First-principles data

- Ag5F4I in I4/m: MS0 calculated band gap E_g 0.40 eV
- TaIrGe in F-43m: HSE06 calculated band gap E_g 1.62 eV; vs experiment: band gap = 1.64 eV (cubic half-Heusler (LiAlSi-type), ceramic, 300 K, UV-vis diffuse reflectance)
- NbVO5 in Cc, +3% uniaxial strain along [010]: r2SCANh calculated band gap E_g 3.13 eV
- Pb2Se3 in R-3c, +0.5% isotropic strain within the (0001) plane: r2SCAN+rVV10 calculated band gap E_g 0.00 eV
- SrIn2S4 (strontium indium sulfide) in I422: AM05 calculated band gap E_g 2.23 eV
- L12 Ni3Ge: HSE06 calculated band gap E_g 0.00 eV
- K2RuCl6 in P-3m1: r²SCAN calculated band gap E_g 0.00 eV
- Pt5S3Se6Te in P3m1: HSE06+D3(BJ) calculated band gap E_g 0.00 eV
- Pt2Ni2CuRu3 in I4mm: LDA calculated band gap E_g 0.00 eV
- Ga5Al3TeSe7 in P3m1: r2SCAN+D3(BJ) calculated band gap E_g 0.83 eV
- MgHg2Pb2Se5 in I-4m2: HSE06 calculated band gap E_g 1.29 eV
- CCl3F3Si in C2/m, pressure: 3 GPa: HSE06+D3 calculated band gap E_g 7.73 eV
- Hf4AuZnC2 in P-6m2: WC calculated band gap E_g 0.00 eV
- Pb2Cd2SnSe5 in P-1: optB88-vdW calculated band gap E_g 0.52 eV
- Y4CNS2 in P2/m, -0.8% isotropic strain within the (001) plane: HSE03 calculated band gap E_g 0.00 eV
- Ga4NPAs2 in P-4m2: CAM-B3LYP calculated band gap E_g 3.32 eV
- UCoGa5 in P4/mmm: HSE06 calculated band gap E_g 0.00 eV; vs experiment: band gap = 0 eV (a metal, no gap)
- NiAs-type niobium monosulfide, uniaxial strain ∥ [11-20]: -2.25%, transverse dimensions constant: PBEsol calculated band gap E_g 0.00 eV
- SrMgSb in I4/mmm, on the lattice of CaMgSb: PBEsol calculated band gap E_g 0.00 eV
- Cu3Co4Ru in Cm, keeping the Rh3Co4Ru lattice: HSE06 calculated band gap E_g 0.00 eV
- TiGeSi2O8 in P3: optB88-vdW calculated band gap E_g 4.28 eV
- InGa2Se4 in P-42m, +2.4% isotropic strain within the (100) plane: BEEF-vdW calculated band gap E_g 0.00 eV
- Ca5PdCu4 in P4/mmm: HSE06 calculated band gap E_g 0.00 eV
- Na2InNiF8 in P2/m, keeping the Ag2InNiF8 lattice: LDA calculated band gap E_g 0.42 eV